First-principles data

CrCo$_{2}$CuO$_{4}$ (C2/m, No. 12) by PET-OMat-S (machine-learned potential) → volume per atom 10.5 Å3/atom
Re$_{2}$W$_{2}$SSe$_{7}$ (Pm, No. 6) by r²SCAN+D3(BJ) → electronic DOS in a window of about ±0.4 eV centered on the Fermi energy 0.363 states/eV per atom
orthorhombic barium titanate, pressure: 4 GPa by PBE → enthalpy with the Pm$\bar{3}$m phase taken as zero -6.24 meV/atom
Mg2SnGeO6 (R3) by PBEsol → K$_{0}$ 179 GPa
Hg$_{2}$AsCl (P3m1, No. 156) by PBE+D3(BJ) → volume per atom 30.8 Å3/atom
W3MoS8 (P-6m2), -4.5% biaxial strain in the (0001) plane by LDA → E$_{strain}$ 75.43 meV/atom, average in-plane stress (tensile positive) -17.15 GPa
B2NP (Amm2), at 3 GPa by optB88-vdW → calculated minimum direct energy gap 1.082 eV
Li$_{2}$Ag$_{2}$Cl$_{3}$Br (Pmm2, No. 25) by PBE+D3 → conduction-band effective mass 0.37 m_0
orthorhombic LaScO3 (Pnma) by optB88-vdW → calculated minimum direct energy gap 3.985 eV [experiment: band gap = 6.0 eV (onset of optical conductivity)]
TiO (titanium monoxide) (P4$_{2}$/mmc, No. 131), pressure: 10 GPa by PBE (remark: doubtful) → electronic DOS in a window of about ±0.2 eV centered on the Fermi energy 0.545 states/eV per atom
NaO (Immm), -1.2% biaxial strain in the (010) plane by r²SCAN+D3(BJ) → conduction-band effective mass 0.74 m_0
MoPtSe$_{2}$Te$_{2}$ (Pm, No. 6) by rev-vdW-DF2 → electronic DOS in a window of about ±0.2 eV centered on the Fermi energy 0.681 states/eV per atom
MoW$_{3}$Se$_{6}$Te$_{2}$ (Pmm2, No. 25), +1.8% [010]/[001] shear strain by PBE0 → calculated energy gap 1.92 eV
θ-alumina by PBE → volume per atom 9.6 Å3/atom [experiment: volume = 9.37 Å³/atom (diffraction)]
GeSi$_{2}$O$_{6}$ (C222, No. 21), pressure: 3 GPa by r2SCAN → calculated minimum direct energy gap 5.415 eV
4H-silicon carbide (P6$_{3}$mc, No. 186), biaxially strained by +2% in the (11$\bar{2}$0) plane by PBE → volume per atom 10.9 Å3/atom [experiment: unstrained SiC (R3m): volume = 10.36 Å³/atom (diffraction)]
Mo$_{2}$Ta$_{2}$CN$_{3}$ (P4/mmm, No. 123), pressure: 8 GPa by LAK → volume per atom 10.5 Å3/atom
ordered Sn$_{0.25}$Si$_{0.75}$ (Fmm2, No. 42), under uniaxial strain of +3% in the [001] direction by PET-MAD-S 1.6 (machine-learned potential) → lowest optical-branch frequency at the BZ center (negative for an imaginary mode) 113.8 cm-1
SnSrSe$_{2}$ (R$\bar{3}$m, No. 166) by PET-OMat-S (machine-learned potential) → shear modulus (VRH average) 25.50 GPa, Young's modulus (Voigt–Reuss–Hill average) 64.06 GPa, second-order elastic constant C$_{11}$ 74.00 GPa, second-order elastic constant C$_{12}$ 22.91 GPa, second-order elastic constant C$_{13}$ 32.88 GPa, second-order elastic constant C$_{33}$ 69.16 GPa
anduoite (ruthenium diarsenide) by B3LYP → calculated energy gap 1.44 eV [experiment: band gap = 0.8 eV]
Hf$_{3}$Ti$_{2}$Zr$_{2}$Si$_{5}$ (C2, No. 5), pressure: 3 GPa by PBEsol → calculated energy gap 0.00 eV
NbTiO$_{4}$ (P$\bar{4}$m2, No. 115) by PBE → lattice parameter a 3.481 Å, lattice parameter c 5.228 Å, D$_{calc}$ 5.367 g/cm3, ⟨d$_{NN}$⟩ 1.964 Å
GeSe (germanium selenide), two-dimensional crystal, uniaxially strained in-plane by +0.8%, normal to a shortest lattice vector by PBE (remark: doubtful: the k-points may have missed a band edge, or a crossing of bands) → conduction-band effective mass 0.31 m_0
NiCr3C4 (Pmmm) by PET-OMat-S (machine-learned potential) → K$_{0}$ 283 GPa